According to PET-OMat-S (machine-learned potential), Co₄Cu₂Ni (R3̄m, rhombohedral) has a mean atomic volume of 11.1 Å^3/atom.
According to DFT-r2SCAN, Pd₅Zr₃ (P4/mmm, tetragonal) has a mean atomic volume of 17.6 Å^3/atom.
According to DFT-r2SCAN, As₂BaHf (R3̄m, rhombohedral) has a mean atomic volume of 26.6 Å^3/atom.
At the DFT-PBEsol level, W5Mo (P4/mmm) shows a mean atomic volume of 15.6 Å^3/atom.
At the DFT-PBEsol level, U2MoWN8 (I4/mmm) shows a mean atomic volume of 10.7 Å^3/atom.
At the DFT-PBEsol level, EuNiSi₂ (Cmcm, orthorhombic) (remark: not the ground state) shows a mean atomic volume of 16.6 Å^3/atom.
According to GAM, DyInPd₂ (Fm3̄m, cubic) has a mean atomic volume of 21.0 Å^3/atom. In experiments on it, the volume is 18.97 Å³/atom (diffraction).
According to EAM (force field), Co₃Cu₆NiPt₂ (Cm, monoclinic) has a mean atomic volume of 11.6 Å^3/atom.
At the MACE-MPA-0 (machine-learned potential) level, Co₂Hf₃Si₄ (C2/m, monoclinic) shows a mean atomic volume of 15.0 Å^3/atom.
According to PET-MAD-S 1.6+D3(BJ) (machine-learned potential), ordered Sr₃As₀.₅P₀.₅Sb (Pmm2, orthorhombic) has a mean atomic volume of 34.3 Å^3/atom.
At the DFT-r2SCAN level, Rb2AgNbS4 (Fddd) shows a mean atomic volume of 30.2 Å^3/atom. Measurements on it find a volume of 29.60 Å³/atom (diffraction).
At the SevenNet-0 (machine-learned potential) level, F₂OPb₂ (P4₂/nmc, tetragonal) shows a mean atomic volume of 20.7 Å^3/atom. Experimentally, it has a volume of 19.02 Å³/atom (diffraction).
According to DFT-PBEsol, Ag₂TeO₃ (silver tellurite) (P2₁/c, monoclinic) has a mean atomic volume of 14.6 Å^3/atom. When it is measured, the volume is 15.13 Å³/atom (diffraction).
According to PET-MAD-S 1.6 (machine-learned potential), GaIr₂Ta (I4/mmm, tetragonal) has a mean atomic volume of 15.2 Å^3/atom.
According to PET-OMat-S (machine-learned potential), FeNbTi₂ (Cmmm, orthorhombic) has a mean atomic volume of 15.3 Å^3/atom.
According to SevenNet-l3i5 (machine-learned potential), ordered ZnAl₁.₅Ga₀.₅Se₂S₂ (P222, orthorhombic) has a mean atomic volume of 22.9 Å^3/atom.